DFT results

compound; space group; case; method; remark; result; experiment
zinc-blende aluminum arsenide; F-43m, no. 216; 2 GPa; r²SCAN; -; volume 22.4 Å³/atom; AlAs (F-43m) at ambient pressure: volume = 22.67 Å³/atom (diffraction)
B2 VRu; Pm-3m; -; TPSS; -; volume 13.3 Å³/atom; volume = 13.37 Å³/atom (diffraction)
niobium gallium carbide MAX phase; -; -; GGA-PBE; -; density of electronic states g(E) within roughly 0.2 eV on either side of the Fermi level 0.424 states/eV per atom; -
zinc-blende cadmium selenide; F-43m, no. 216; (001) plane strained biaxially by -0.5%; PET-OMAD-S (machine-learned potential); -; "energy relative to the unstrained structure 0.183 meV atom⁻¹; mean in-plane stress (negative in compression) -0.207 GPa"; -
AsIn3P2; I-4m2, no. 119; -; r²SCAN; -; me* 0.05 m_0; -
ZrOs; Pm-3m; -; AM05; doubtful; average vF 7.248 10⁵ m/s; -
rock-salt magnesium selenide; Fm-3m, no. 225; 4.5 GPa; GGA-PBEsol; -; volume 19.0 Å³/atom; -
rock-salt strontium sulfide; -; [111] axis strained uniaxially by +1.2%; GGA-PBEsol; -; "lattice parameter along the a axis 5.987 angstrom; density ρ 3.705 g cm⁻³; mean nearest-neighbour distance 2.994 angstrom; minimum first-shell distance around Sr 2.994 angstrom; longest Sr bond length in the first coordination shell 2.994 angstrom; mean transverse strain ε_trans -0.340 %"; unstrained SrS (Fm-3m): a = 6.02 Å (298 K), density = 3.643 g/cm³
Cs3F4Li; Pm-3m, no. 221; -; GGA-PBEsol; -; me* 0.55 m_0; -
Heusler LiNi2Sn; -; -; GGA-PBEsol; without LO-TO splitting; top zone-centre optical mode 410 cm-1; -
TaTiW2; P4/mmm, no. 123; -; PBE+rVV10L; -; E_form 0.00 eV/atom; -
BInPSb; R3m, no. 160; -; PET-OMat-S (machine-learned potential); -; E_form 0.11 eV/atom; -